| compound | symmetry | case | lab value | functional | remark | result |
|---|---|---|---|---|---|---|
| SrPtGa | P$\bar{6}$m2, hexagonal | Si$_{\mathrm{Ga}}$, 1 of 8 replaced | - | GGA-PBEsol | - | DOS near E$_{F}$ (about ±0.4 eV) 0.627 states/eV per atom |
| ordered Rb$_{1.5}$K$_{0.5}$S | P$\bar{4}$m2, tetragonal | Bi$_{\mathrm{S}}$, 1 of 8 replaced | - | SCAN0 | doubtful | calculated largest energy gap near the Fermi level 1.752 eV |
| n = 2 Ruddlesden–Popper Sr$_{3}$Ti$_{2}$O$_{7}$ | - | - | band gap 3.44 eV (powder, 295 K, diffuse reflectance) | HSE | - | calculated E$_{gap}$ 3.46 eV |
| Cd$_{3}$ZnS$_{2}$Te$_{2}$ | P3m1, trigonal | - | - | r²SCAN | - | formation enthalpy -0.67 eV atom⁻¹ |
| La$_{3}$GaO | C2/m, monoclinic | V$_{\mathrm{La}}^{0}$ (15-fold site), supercell size: 30 atoms, reference: pure elements | - | LDA | doubtful: it includes the strain energy of another functional's geometry | E$_{form}$ 2.60 eV |
| Ti2Mo2S7Te | P3m1 | neutral S vacancy (site 4 of 7), 36-atom cell | - | v2-sregTM | - | DOS near E$_{F}$ (about ±0.4 eV) 0.425 states/eV per atom; DOS spin polarization near E$_{F}$ 12.72 %; max. atomic spin moment m$_{s}$ 0.464 Bohr magnetons |
| IrRh2Ni5 | I4/mmm | - | - | PBEsol+DMFT | - | largest long-lived d-shell local moment in the paramagnetic state 0.348 Bohr magnetons; largest unscreened (instantaneous) d-shell local moment 1.242 Bohr magnetons |
| CaNb$_{6}$Sn$_{6}$ | P6/mmm, hexagonal | Cd$_{\mathrm{Sn}}$ (site 1 of 3), 1 of 12 replaced | - | rVV10 | - | DOS near E$_{F}$ (about ±0.4 eV) 0.638 states/eV per atom |
| Ti$_{2}$Mo$_{3}$Si$_{4}$ | P2$_{1}$/c, monoclinic | (010) surface plane, film 13.2 angstroms in thickness | - | AM05 | doubtful: it includes the strain energy of another functional's geometry | γ$_{surf}$ 2.50 J/m² |
| ordered W$_{0.75}$Mo$_{0.25}$C | - | slab cut parallel to the (100) plane, ~7 Å slab cut parallel to {11-20} of the hexagonal parent structure, with V occupying the outermost Mo sites | - | GGA-PBEsol | doubtful | DOS near E$_{F}$ (about ±0.2 eV) 0.517 states/eV per atom |
| Ti2NiAs | P-1 | Pb substituting for As, 1 in 8 | - | r2SCAN+SOC | - | DOS near E$_{F}$ (about ±0.4 eV) 0.814 states/eV per atom |
| L12 CrPt$_{3}$ | - | (111) surface plane, film 6.7 angstroms in thickness | - | HSE | - | magnetic moment per atom 0.87 μB/atom |
| Sr3ZnIn | Cmcm | (001) surface, 5.6 Å film | - | GGA-PBEsol | - | work function 2.79 eV |
| K$_{2}$PdS$_{2}$ | - | slab cut parallel to the (100) plane, ≈9 Å thick, K → Na substitution at the outermost K sites | - | HSE12s | doubtful: this k-mesh is coarse for a metal | work function 3.16 eV |
| Ta$_{2}$Co | I4/mcm, tetragonal | Na$_{\mathrm{Ta}}$, 1 of 16 replaced | - | OFR2 | doubtful: it includes the strain energy of another functional's geometry | ΔE$_{sub}$ 3.72 eV |
| V2PdAgS4 | P-3m1 | - | - | PBEsol+DMFT | - | largest long-lived d-shell local moment in the paramagnetic state 0.212 Bohr magnetons; largest unscreened (instantaneous) d-shell local moment 1.815 Bohr magnetons |
| Ba$_{2}$SnBi$_{2}$ | C2/m, monoclinic | - | - | r2SCAN+D3(BJ) | doubtful: it includes the strain energy of another functional's geometry | formation enthalpy -0.84 eV atom⁻¹ |
| Nb$_{7}$V | I4/mmm, tetragonal | Vac$_{\mathrm{Nb}}^{0}$ (next to 13 Nb and 1 V), supercell of 32 atoms | - | GGA-PBEsol | - | DOS near E$_{F}$ (about ±0.4 eV) 1.381 states/eV per atom |
| Mo$_{3}$Co$_{3}$Al$_{2}$ | R32, rhombohedral | (10$\bar{1}$0) surface plane, film 10.0 angstroms in thickness | - | r²SCAN | - | work function 4.56 eV |
| Mg2Pb3S3Se2 | R3m | (11-20) surface, 6.0 Å film | - | GGA-PBEsol | - | γ$_{surf}$ 0.61 J/m² |
| InGa2P2Sb | Imm2 | - | - | r²SCAN | - | electron band mass 0.07 m₀ |
| Pt$_{5}$SnP | P4/mmm, tetragonal | - | - | r2SCAN+rVV10 | - | DOS near E$_{F}$ (about ±0.4 eV) 0.346 states/eV per atom |
| Ti$_{4}$ZnInN$_{2}$ | P$\bar{6}$m2, hexagonal | S$_{\mathrm{N}}$, 1 of 8 replaced | - | r²SCAN | - | DOS near E$_{F}$ (about ±0.4 eV) 0.468 states/eV per atom |
| tetrataenite (NiFe) | - | vanadium incorporated on the Fe sublattice, 1 of 16 replaced | - | PET-OMat-S (machine-learned potential) | - | ΔE$_{sub}$ -0.31 eV |
| La$_{2}$Ir$_{3}$CuP$_{4}$ | P$\bar{4}$m2, tetragonal | Cu$_{\mathrm{La}}^{0}$, supercell of 30 atoms | - | HSE | - | DOS near E$_{F}$ (about ±0.4 eV) 0.299 states/eV per atom |
| Sr3CaCd4P6 | Cm | - | - | PET-OMAD-S (machine-learned potential) | - | VRH shear modulus G 33.29 GPa; isotropic Young's modulus in the Voigt–Reuss–Hill (VRH) scheme 83.01 GPa; highest Γ-point phonon frequency of the simulation cell 411.4 cm⁻¹; excess enthalpy over a mechanical mixture of C2/m Sr$_{2}$Cd$_{2}$P$_{3}$ and C2/m Ca$_{2}$Cd$_{2}$P$_{3}$ 8.263 meV atom⁻¹; VRH Poisson's ratio 0.247; longitudinal wave speed c$_{L}$ in a polycrystal 4.533 km/s |
| Pt$_{4}$PdNi$_{3}$Ge$_{8}$ | Cm, monoclinic | Cu$_{\mathrm{Ni}}$ (site 3 of 3), 1 of 6 replaced | - | vdW-DF-cx | doubtful: it includes the strain energy of another functional's geometry | ΔE$_{sub}$ 0.94 eV |
| HfNb2TiO8 | Imm2 | (100) surface, 10.1 Å film | - | HISS | - | calculated E$_{gap}$ 0.00 eV |
| InGa$_{4}$AsSb$_{4}$ | Imm2, orthorhombic | (100) surface plane, film 8.7 angstroms in thickness | - | GGA-PBEsol | - | γ$_{surf}$ 0.54 J/m² |
| La$_{9}$Ga$_{4}$ | I4/m, tetragonal | (110) surface plane, film 8.6 angstroms in thickness | - | GGA-PBEsol | - | DOS near E$_{F}$ (about ±0.2 eV) 1.150 states/eV per atom |
| Sr$_{3}$Al$_{2}$Hf$_{3}$O$_{12}$ | R3, rhombohedral | V$_{\mathrm{O}}^{0}$ (site 1 of 4), supercell size: 40 atoms, reference: pure elements | - | r²SCAN | - | E$_{form}$ 6.80 eV |
| In$_{4}$PAsSb$_{2}$ | P3m1, trigonal | (11$\bar{2}$0) surface plane, film 6.6 angstroms in thickness | - | r²SCAN | - | γ$_{surf}$ 0.44 J/m² |